First-principles data

MACE-MPA-0 (machine-learned potential) gives GaScN₂ (space group P3m1, #156) a softest optical mode frequency at q = 0 (negative if unstable) of 119.6 cm⁻¹.
PBE gives YAlO₃ (space group R-3, #148) a hole eff. mass (directional harmonic avg.) of 1.770 m₀.
PBEsol predicts that MgZnTe2 (space group Cm) (Cm order with 54% unlike pairs) has a calculated energy band gap of 1.32 eV.
When MgZn2O3 (alloy, P63mc) is measured, the band gap is 3.99 eV (film, optical transmission). HSE06@PBE gives MgZn2O3 (space group P3m1) a calculated energy band gap of 2.95 eV.
MACE-MPA-0+D3(BJ) (machine-learned potential) predicts that YSi2NbO8 (space group I-4m2) has a G_H of 78.85 GPa, a VRH Young's modulus of 208.5 GPa, a stiffness matrix element C11 of 348.8 GPa, a stiffness matrix element C12 of 66.67 GPa, a stiffness matrix element C13 of 129.0 GPa and a stiffness matrix element C33 of 442.1 GPa.
PBE gives Mg₂HfNbO₆ (space group P4/mmm, #123) a calculated energy band gap of 0.00 eV.
Experimentally, LaLuO3 (perovskite, Pnma) has an optical gap of 5.6 eV. PBE0@PBE gives LaLuO₃ (space group C2/m, #12) a calculated minimum direct band gap of 6.523 eV.
PBE gives YIn₂GaO₆ (space group R3, #146) a stiffness matrix element C13 of 90.35 GPa, a stiffness matrix element C33 of 195.7 GPa, a stiffness matrix element C44 of 54.94 GPa, a Poisson's ratio ν_H in the Hill approximation of 0.326, a longitudinal wave speed c_L in a polycrystal of 5.949 km s⁻¹ and a polycrystalline shear wave velocity of 3.023 km s⁻¹.